First-principles data

Within HSE06@PBE, YLuO3 in P3m1 (+1.6% uniaxial strain along [0001]) is found to have a theoretical band gap of 6.19 eV.

PbB₂VO₆ in R3̄ was studied in MACE-MPA-0 (machine-learned potential), where its shear modulus (Hill average) equals 39.45 GPa, its Young's modulus (Hill average) equals 104.3 GPa, its elastic constant C11 equals 221.4 GPa, its elastic constant C12 equals 81.26 GPa, its elastic constant C13 equals 71.20 GPa and its elastic constant C33 equals 89.11 GPa.

Within PBEsol, V₂RuCoSi₂ in R3̄m (-1.5% biaxial strain in the (0001) plane) is found to have a density of states within about 0.2 eV of the Fermi level of 0.902 states/eV per atom, an energy relative to the unstrained cell of 3.866 meV/atom and a mean in-plane stress, positive in tension of -3.045 GPa.

HfTa2Nb2C5 in R-3m (-4.5% biaxial strain in the (0001) plane) was studied in PBEsol, where its density of states within about 0.2 eV of the Fermi level equals 0.310 states/eV per atom.

When KF (Fm-3m) is measured, the band gap is 10.8 eV. Within SCAN, B1 KF is found to have a theoretical smallest direct gap of 6.889 eV.

MoP in P63/mmc (+3% uniaxial strain along [1-100], other dimensions held) was studied in PBEsol, where its mean distance to the nearest neighbour equals 2.453 Å, its shortest distance from P to its first shell of neighbours equals 2.448 Å and its longest distance from P to its first shell of neighbours equals 2.477 Å.

When YN (Fm-3m) is measured, the volume is 14.65 Å³/atom (diffraction). B1 YN was studied in PBEsol, where its volume equals 14.3 Å³/atom.

Within LAK, La3TiAl2O9 in Cmmm (+1.6% biaxial strain in the (001) plane) is found to have a density of states within about 0.4 eV of the Fermi level of 0.186 states/eV per atom, a spin polarisation near the Fermi level of 72.48 % and a largest spin moment on one atom of 0.717 μB.

Within PET-OMAD-S (machine-learned potential), MgCdZnO₃ in P3m1 (+1.5% uniaxial strain along [0001]) is found to have a lowest optical phonon at the zone centre (negative if imaginary) of 60.25 cm⁻¹.

CoPd in R3̄m (-0.5% uniaxial strain along [0001]) was studied in MEAM (force field), where its volume equals 13.2 Å³/atom.

Within PBE+U, NaLaZr₂O₆ in P4/mmm (remark: doubtful) is found to have a mean electron mass of 0.63 m_e.

Within HSE06@PBE, W₂Mo₂STe₇ in Pm (-2% uniaxial strain along [100]) is found to have a theoretical smallest direct gap of 1.264 eV.